Calculated properties

r²SCAN+rVV10 gives Y2ScRh3Ni3In3 (Imm2, No. 44) (biaxially strained by +1% in the (010) plane) a volume of 17 Å³ per atom.
r²SCAN+D3(BJ) predicts that Zr2PtSe3STe2 (Cm) has a hole mass (harmonic mean over directions) of 0.327 m_e and a highest zone-centre vibration of the computed cell of 370.8 cm⁻¹.
DFT (LDA) gives Cu2In (Cmcm, No. 63) (biaxially strained by +1% in the (001) plane) a density of states within about 0.2 eV of the Fermi level of 0.263 states/eV per atom, an energy relative to the unstrained cell of 1.032 meV/atom and a mean in-plane stress, positive in tension of 1.294 GPa.
PET-OMAD-S (machine-learned potential) predicts that CaAl2As2 (R-3m, No. 166) has a bulk modulus of 59 GPa.
hybrid DFT (HSE06) predicts that Zn2GeSeS3 (Cm) has a volume of 22 Å³ per atom.
hybrid DFT (HSE06) gives half-Heusler TiIrSb (F-43m) (-1.2% uniaxial strain along [110]) a calculated smallest direct gap of 2.499 eV. In experiments on unstrained TiIrSb (F-43m), the smallest direct gap is 2.4 eV (powder, diffuse reflectance).
PBEsol on HSE06 bands + SOC predicts that NaSr2SbO (P4/mmm, No. 123) has an electron mobility at 300 K (mean over directions) of 192.4 cm²/(V s), an electron mobility at 300 K (in the basal plane) of 150.8 cm²/(V s), an electron mobility at 300 K (along c) of 275.7 cm²/(V s), a hole mobility at 300 K (mean over directions) of 172.9 cm²/(V s), a hole mobility at 300 K (in the basal plane) of 92.55 cm²/(V s) and a hole mobility at 300 K (along c) of 333.7 cm²/(V s).
hybrid DFT (HSE06) gives HgZnSSe (P63mc, No. 186) a lowest optical phonon at the zone centre (negative if imaginary) of 25.30 cm⁻¹.
r²SCAN+SOC gives Mo3AsP2 (P-6m2, No. 187) a volume of 15 Å³ per atom.
DFT-PBEsol predicts that Cd2STe (R3m) has a lowest optical phonon at the zone centre (negative if imaginary) of 32.71 cm⁻¹, a mean lattice thermal conductivity at 300 K of 4.610 W/(m K), a lattice thermal conductivity across the c axis at 300 K of 4.718 W/(m K), a lattice thermal conductivity along the c axis at 300 K of 4.396 W/(m K) and a mean lattice thermal conductivity at 300 K with a single isotope of each element of 4.687 W/(m K).
MACE-MPA-0 (machine-learned potential) predicts that Ni2AgAl3 (Cmmm, No. 65) has a bulk modulus of 136 GPa.
DFT-PBEsol predicts that LuTaS4 (C2/c, No. 15) (+0.5% [001] uniaxial strain) has a volume of 20 Å³ per atom.